Computed values

compound, space group, system, experiment, functional, remark, result
NbVRu₃Ge₂, R3m, superlattice with 1/1 periodicity, -, PET-OMat-S (machine-learned potential), -, Voigt–Reuss–Hill shear modulus 84.43 GPa; Young's modulus (Voigt–Reuss–Hill average) 223.1 GPa; elastic tensor component C11 325.9 GPa; elastic tensor component C12 154.3 GPa; elastic tensor component C13 147.2 GPa; elastic tensor component C33 320.6 GPa
Zn2SiGeP4, Pc, 2 + 2 superlattice, -, MACE-MPA-0 (machine-learned potential), -, Voigt–Reuss–Hill shear modulus 30.02 GPa; Young's modulus (Voigt–Reuss–Hill average) 79.83 GPa; VRH Poisson's ratio 0.330; vL (polycrystal) 5.672 km/s; polycrystalline shear wave velocity 2.860 km/s; ΘD (elastic) 351.1 K
NbMoAs₂, Imm2, superlattice with 1/1 periodicity, -, PET-MAD-S 1.6 (machine-learned potential), -, Voigt–Reuss–Hill shear modulus 95.81 GPa; Young's modulus (Voigt–Reuss–Hill average) 240.0 GPa; highest Γ-point phonon frequency of the simulation cell 273.5 cm⁻¹; VRH Poisson's ratio 0.253; vL (polycrystal) 5.893 km/s; polycrystalline shear wave velocity 3.391 km/s
Ta₃Nb₃GaPt, R3, superlattice with 1/1 periodicity, -, PET-OMAD-S (machine-learned potential), -, Voigt–Reuss–Hill shear modulus 74.21 GPa; Young's modulus (Voigt–Reuss–Hill average) 196.2 GPa; highest Γ-point phonon frequency of the simulation cell 249.4 cm⁻¹; VRH Poisson's ratio 0.322; vL (polycrystal) 4.598 km/s; polycrystalline shear wave velocity 2.356 km/s
ScTiAu₂, Pmm2, superlattice with 1/1 periodicity, -, SevenNet-l3i5 (machine-learned potential), -, Voigt–Reuss–Hill shear modulus 24.15 GPa; Young's modulus (Voigt–Reuss–Hill average) 67.47 GPa; highest Γ-point phonon frequency of the simulation cell 188.7 cm⁻¹; VRH Poisson's ratio 0.397; vL (polycrystal) 3.607 km/s; polycrystalline shear wave velocity 1.491 km/s
TaNbV₂Cr₂, Imm2, superlattice with 1/1 periodicity, -, SevenNet-l3i5 (machine-learned potential), -, Voigt–Reuss–Hill shear modulus 53.07 GPa; Young's modulus (Voigt–Reuss–Hill average) 147.6 GPa; highest Γ-point phonon frequency of the simulation cell 354.0 cm⁻¹; VRH Poisson's ratio 0.390; vL (polycrystal) 5.693 km/s; polycrystalline shear wave velocity 2.417 km/s
FeReAu2Ga4, P2/m, 2 + 2 superlattice, -, PET-OMat-S (machine-learned potential), -, Voigt–Reuss–Hill shear modulus 32.79 GPa; Young's modulus (Voigt–Reuss–Hill average) 90.43 GPa; VRH Poisson's ratio 0.379; vL (polycrystal) 3.761 km/s; polycrystalline shear wave velocity 1.660 km/s; ΘD (elastic) 221.6 K
InGaP₂, P3m1, superlattice with 2/2 periodicity, -, GFN1-xTB (tight binding), -, Voigt–Reuss–Hill shear modulus 32.07 GPa; Young's modulus (Voigt–Reuss–Hill average) 83.62 GPa; VRH Poisson's ratio 0.304; Vickers hardness HV from an empirical formula 4.843 GPa; vL (polycrystal) 5.180 km/s; polycrystalline shear wave velocity 2.751 km/s
Ag₂ScAlO₄, P2/c, superlattice with 2/2 periodicity, -, MACE-MPA-0 (machine-learned potential), -, Voigt–Reuss–Hill shear modulus 59.11 GPa; Young's modulus (Voigt–Reuss–Hill average) 155.1 GPa; VRH Poisson's ratio 0.312; vL (polycrystal) 6.162 km/s; polycrystalline shear wave velocity 3.219 km/s; ΘD (elastic) 458.4 K
Al₂SeSBrCl, Pm, superlattice with 1/1 periodicity, -, PET-OMAD-S+D3(BJ) (machine-learned potential), -, Voigt–Reuss–Hill shear modulus 14.41 GPa; Young's modulus (Voigt–Reuss–Hill average) 36.98 GPa; VRH Poisson's ratio 0.283
Al₂SeSBr₂, Pm, -, -, rev-vdW-DF2, -, Voigt–Reuss–Hill shear modulus 13.48 GPa; Young's modulus (Voigt–Reuss–Hill average) 34.48 GPa; highest Γ-point phonon frequency of the simulation cell 478.7 cm⁻¹; median optical excitation energy 6.769 eV; VRH Poisson's ratio 0.279
TaCoNiAl, F4̄3m, superlattice with 1/1 periodicity, -, EAM (force field), -, Voigt–Reuss–Hill shear modulus 22.52 GPa; Young's modulus (Voigt–Reuss–Hill average) 63.93 GPa; highest Γ-point phonon frequency of the simulation cell 275.5 cm⁻¹; VRH Poisson's ratio 0.419; vL (polycrystal) 4.053 km/s; polycrystalline shear wave velocity 1.512 km/s
CoPdSi₂, P2₁/m, superlattice with 1/1 periodicity, -, MACE-MPA-0 (machine-learned potential), -, Voigt–Reuss–Hill shear modulus 67.92 GPa; Young's modulus (Voigt–Reuss–Hill average) 179.1 GPa; highest Γ-point phonon frequency of the simulation cell 353.4 cm⁻¹; VRH Poisson's ratio 0.318; vL (polycrystal) 6.032 km/s; polycrystalline shear wave velocity 3.115 km/s
AgCuAlGaSe2Te2, C2, 1 + 1 superlattice, -, PET-OMat-S+D3(BJ) (machine-learned potential), -, Voigt–Reuss–Hill shear modulus 19.39 GPa; Young's modulus (Voigt–Reuss–Hill average) 52.15 GPa; highest Γ-point phonon frequency of the simulation cell 339.8 cm⁻¹; VRH Poisson's ratio 0.344; vL (polycrystal) 3.852 km/s; polycrystalline shear wave velocity 1.876 km/s
AlGaTeSSe, Pc, superlattice with 2/2 periodicity, -, PET-OMAD-S (machine-learned potential), -, Voigt–Reuss–Hill shear modulus 14.80 GPa; Young's modulus (Voigt–Reuss–Hill average) 36.81 GPa; VRH Poisson's ratio 0.244; vL (polycrystal) 3.323 km/s; polycrystalline shear wave velocity 1.934 km/s; ΘD (elastic) 210.0 K
YBiIn₂O₆, P6̄m2, superlattice with 2/2 periodicity, -, MACE-MPA-0 (machine-learned potential), -, Voigt–Reuss–Hill shear modulus 51.43 GPa; Young's modulus (Voigt–Reuss–Hill average) 137.2 GPa; VRH Poisson's ratio 0.334; vL (polycrystal) 5.491 km/s; polycrystalline shear wave velocity 2.742 km/s; ΘD (elastic) 370.2 K
wurtzite cadmium telluride, -, -, "CdTe (F-43m): shear modulus 14.2 GPa; CdTe (cubic, F-43m): Young's modulus 36.52 GPa", DFT-r2SCAN, -, Voigt–Reuss–Hill shear modulus 13.67 GPa; Young's modulus (Voigt–Reuss–Hill average) 36.87 GPa; elastic tensor component C11 59.76 GPa; elastic tensor component C12 33.31 GPa; elastic tensor component C13 27.04 GPa; elastic tensor component C33 70.00 GPa
Sr₂MgZnN, P4/mmm, -, -, PET-MAD-S 1.6 (machine-learned potential), -, Voigt–Reuss–Hill shear modulus 29.91 GPa; Young's modulus (Voigt–Reuss–Hill average) 73.58 GPa; elastic tensor component C11 84.63 GPa; elastic tensor component C12 13.84 GPa; elastic tensor component C13 26.44 GPa; elastic tensor component C33 113.8 GPa
Ru₂SiGe, P3̄m1, superlattice with 3/3 periodicity, -, PET-MAD-S 1.6 (machine-learned potential), -, Voigt–Reuss–Hill shear modulus 118.9 GPa; Young's modulus (Voigt–Reuss–Hill average) 300.9 GPa; VRH Poisson's ratio 0.266; vL (polycrystal) 6.208 km/s; polycrystalline shear wave velocity 3.506 km/s; ΘD (elastic) 493.7 K
Pd₄Ag₂ZnHg, Pmmm, superlattice with 3/3 periodicity, -, MACE-MPA-0 (machine-learned potential), -, Voigt–Reuss–Hill shear modulus 35.20 GPa; Young's modulus (Voigt–Reuss–Hill average) 95.91 GPa; VRH Poisson's ratio 0.362; vL (polycrystal) 3.786 km/s; polycrystalline shear wave velocity 1.758 km/s; ΘD (elastic) 231.4 K
TiNiPt₂Al₂, Amm2, -, -, PET-OMat-S (machine-learned potential), -, Voigt–Reuss–Hill shear modulus 60.37 GPa; Young's modulus (Voigt–Reuss–Hill average) 161.7 GPa; VRH Poisson's ratio 0.339; vL (polycrystal) 4.835 km/s; polycrystalline shear wave velocity 2.386 km/s; ΘD (elastic) 328.0 K
Mo₃W₃Si₂, R3̄, superlattice with 2/2 periodicity, -, PET-OMat-S (machine-learned potential), -, Voigt–Reuss–Hill shear modulus 144.3 GPa; Young's modulus (Voigt–Reuss–Hill average) 365.8 GPa; VRH Poisson's ratio 0.268; vL (polycrystal) 6.051 km/s; polycrystalline shear wave velocity 3.407 km/s; ΘD (elastic) 458.1 K
TiVN₂, P3̄m1, superlattice with 3/3 periodicity, -, PET-OMat-S (machine-learned potential), -, Voigt–Reuss–Hill shear modulus 154.4 GPa; Young's modulus (Voigt–Reuss–Hill average) 390.1 GPa; VRH Poisson's ratio 0.264; vL (polycrystal) 9.165 km/s; polycrystalline shear wave velocity 5.193 km/s; ΘD (elastic) 820.6 K
MgHfZrIn, Pmma, superlattice with 1/1 periodicity, -, PET-OMAD-S (machine-learned potential), -, Voigt–Reuss–Hill shear modulus 36.44 GPa; Young's modulus (Voigt–Reuss–Hill average) 95.32 GPa; VRH Poisson's ratio 0.308; vL (polycrystal) 4.018 km/s; polycrystalline shear wave velocity 2.116 km/s; ΘD (elastic) 255.9 K
HfZrTiRuN₄, Pm, superlattice with 2/2 periodicity, -, PET-MAD-S 1.6 (machine-learned potential), -, Voigt–Reuss–Hill shear modulus 130.9 GPa; Young's modulus (Voigt–Reuss–Hill average) 334.6 GPa; VRH Poisson's ratio 0.278; vL (polycrystal) 6.792 km/s; polycrystalline shear wave velocity 3.769 km/s; ΘD (elastic) 567.4 K
TlRbLi2Se2, P4mm, -, -, MACE-MPA-0 (machine-learned potential), -, Voigt–Reuss–Hill shear modulus 5.67 GPa; Young's modulus (Voigt–Reuss–Hill average) 15.52 GPa; elastic tensor component C11 39.50 GPa; elastic tensor component C12 3.06 GPa; elastic tensor component C13 15.75 GPa; elastic tensor component C33 29.28 GPa
Hf₂NiCu₃Al₂, P3m1, -, -, PET-OMat-S (machine-learned potential), -, Voigt–Reuss–Hill shear modulus 68.98 GPa; Young's modulus (Voigt–Reuss–Hill average) 176.6 GPa; elastic tensor component C11 228.0 GPa; elastic tensor component C12 96.25 GPa; elastic tensor component C13 78.71 GPa; elastic tensor component C33 243.5 GPa
MoPt₂, I4/mmm, -, -, SevenNet-l3i5 (machine-learned potential), doubtful: it relaxed to a cell whose proportions differ from the given one's by over 8%, Voigt–Reuss–Hill shear modulus 53.63 GPa; Young's modulus (Voigt–Reuss–Hill average) 149.8 GPa; elastic tensor component C11 298.3 GPa; elastic tensor component C12 199.7 GPa; elastic tensor component C13 230.3 GPa; elastic tensor component C33 261.5 GPa
cadmoselite (cadmium selenide), -, -, "shear modulus 15.29 GPa (polycrystal, 295 K, from pulse-echo speeds of sound), Young's modulus 41 GPa (polycrystal, 298 K), C11 70.46 GPa (hexagonal, single crystal, 298 K), C12 45.16 GPa (hexagonal, single crystal, 298 K), C13 39.3 GPa (hexagonal, single crystal, constant electric field), C33 84.51 GPa (single crystal, 300 K)", Stillinger-Weber (force field), -, Voigt–Reuss–Hill shear modulus 31.29 GPa; Young's modulus (Voigt–Reuss–Hill average) 78.57 GPa; elastic tensor component C11 97.10 GPa; elastic tensor component C12 33.84 GPa; elastic tensor component C13 29.65 GPa; elastic tensor component C33 101.3 GPa
SrYLuH₈, Pmmm, superlattice with 1/1 periodicity, -, PET-OMAD-S (machine-learned potential), -, Voigt–Reuss–Hill shear modulus 29.88 GPa; Young's modulus (Voigt–Reuss–Hill average) 72.87 GPa; highest Γ-point phonon frequency of the simulation cell 1308 cm⁻¹; VRH Poisson's ratio 0.219; vL (polycrystal) 4.577 km/s; polycrystalline shear wave velocity 2.744 km/s
FeCo₂Pt₂Pd₃, P4/nmm, superlattice with 2/2 periodicity, -, EAM (force field), -, Voigt–Reuss–Hill shear modulus 60.87 GPa; Young's modulus (Voigt–Reuss–Hill average) 166.9 GPa; VRH Poisson's ratio 0.371; vL (polycrystal) 4.676 km/s; polycrystalline shear wave velocity 2.119 km/s; ΘD (elastic) 298.6 K
B1 lead(II) selenide, -, -, "shear modulus 25.4 GPa, Young's modulus 65.2 GPa (rock salt, ultrasonic sound velocity), C11 123.7 GPa (rock salt, 298 K), C12 19.3 GPa (rock salt, 298 K), C44 15.53 GPa (cubic, single crystal, 298 K), Poisson's ratio 0.291 (isotropic average of measured elastic constants)", GAM, -, Voigt–Reuss–Hill shear modulus 23.80 GPa; Young's modulus (Voigt–Reuss–Hill average) 59.16 GPa; elastic tensor component C11 86.63 GPa; elastic tensor component C12 14.21 GPa; elastic tensor component C44 17.86 GPa; VRH Poisson's ratio 0.243